Calculated properties

## t-ZrO2
PBE results
theoretical band gap: 4.0 eV
measured: band gap 5.8 eV (tetragonal)

## MoP (space group P-6m2), -2.25% biaxial strain in the (0001) plane
LDA results
theoretical band gap: 0.0 eV
measured: unstrained MoP (P-6m2): band gap 0 eV (a metal, no gap)

## BaCu2SnSe4 (space group Ama2), -3% equibiaxial strain in (001), other strain components zero
HSEsol results
theoretical band gap: 1.4 eV
measured: unstrained BaCu2SnSe4 (orthorhombic, Ama2): band gap 1.72 eV

## LiCl (space group P6_3mc)
PBE results
theoretical band gap: 5.9 eV
measured: LiCl (rock salt, Fm-3m): band gap 9.4 eV (mostly low-temperature values)

## ScGe2BiO6 (space group Amm2)
HSE06 results
theoretical band gap: 0.0 eV

## Cu2Al3 (space group Immm)
PW91 results
theoretical band gap: 0.0 eV

## LiCaAlF6 (space group P-31c), (0001) in-plane biaxial strain of +2%
HSE06 results
theoretical band gap: 9.7 eV
measured: unstrained LiCaAlF6 (P-31c): optical gap 10.7 eV (optical absorption edge)

## In3GaSe2S2 (space group P3m1)
HSE06@PBE results
theoretical band gap: 1.3 eV

## HgTiO2Cl2 (space group Pmm2)
GW (G₀W₀@PBE) results
theoretical band gap: 2.9 eV

## NbAs2 (space group I4/mmm)
vdW-DF results
theoretical band gap: 0.0 eV
measured: NbAs2 (C2/m): band gap 0 eV (a metal, no gap)

## GeY2S4 (space group I-4m2)
HSE06@PBE results
theoretical band gap: 1.9 eV

## Pb2SnTiO6 (space group P4mm)
TASK results
theoretical band gap: 3.5 eV

## Li3As (space group P6_3/mmc)
GW (G₀W₀@PBE) results
theoretical band gap: 1.3 eV

## rock-salt BaSe, +1.2% axial strain in the [111] direction
RPBE results
theoretical band gap: 2.1 eV
measured: unstrained BaSe (NaCl structure, Fm-3m): band gap 3.42 eV (2 K, indirect, X-Gamma)

## Ba2ScNbO6 (space group Amm2)
r2SCAN results
theoretical band gap: 1.9 eV

## TaWMo (space group Fmm2), +3% equibiaxial strain in (001), other strain components zero
PBE results
theoretical band gap: 0.0 eV

## HfSiC2 (space group P6_3mc)
PBE results
theoretical band gap: 1.0 eV

## GaAlN2 (space group P3m1)
HSE06 results
theoretical band gap: 4.2 eV

## YSc2N3 (space group P-3m1), ε = +2% along [0001], all other strain components zero
PBEsol0 results
theoretical band gap: 1.6 eV

## Sn2Pt2S4Te3Se, freestanding sheet, +4.5% uniaxial strain along the shortest lattice vector
HSEsol results
remark: doubtful: the step to a band edge, which was taken from another method's bands, may not hold here
theoretical band gap: 0.0 eV

## SnSb2Te4, freestanding sheet, uniaxial strain ε_yy = +1.5%, y in-plane and ⊥ shortest lattice vector
PBE0@PBE results
theoretical band gap: 1.3 eV

## InB2N3 (space group Amm2)
rVV10 results
theoretical band gap: 0.0 eV

## matlockite-type BaFCl (space group P4/nmm), +2.4% biaxial strain in the (001) plane
HSE06@PBE results
theoretical band gap: 7.0 eV

## BaSrHf2O6 (space group P4/mmm), ε = +2.4% along [110], all other strain components zero
PBEsol results
theoretical band gap: 3.5 eV

## Tl2ZnI4 (space group P2_1)
HSE06@PBE results
theoretical band gap: 3.7 eV

## Y2Sc2InN5 (space group I4mm), +2% equibiaxial strain in (001), other strain components zero
PBE results
theoretical band gap: 0.4 eV

## Cu2OSe (space group C2)
HSE06 results
theoretical band gap: 0.0 eV

## Sn2GeSiO8 (space group Pm), (001) in-plane biaxial strain of +0.5%
PBE results
theoretical band gap: 1.1 eV

## MgLuIn3Tl3 (space group P-4m2), (001) in-plane biaxial strain of +1%
PBE results
theoretical band gap: 0.0 eV

## MnCrF4 (space group Cmmm)
RPBE results
theoretical band gap: 0.0 eV

## Ta4GeC3 (space group P-43m), ε = +1.5% along [001], all other strain components zero
LDA results
theoretical band gap: 0.0 eV

## Bi4PO4I (space group C2/m)
PBE results
theoretical band gap: 0.3 eV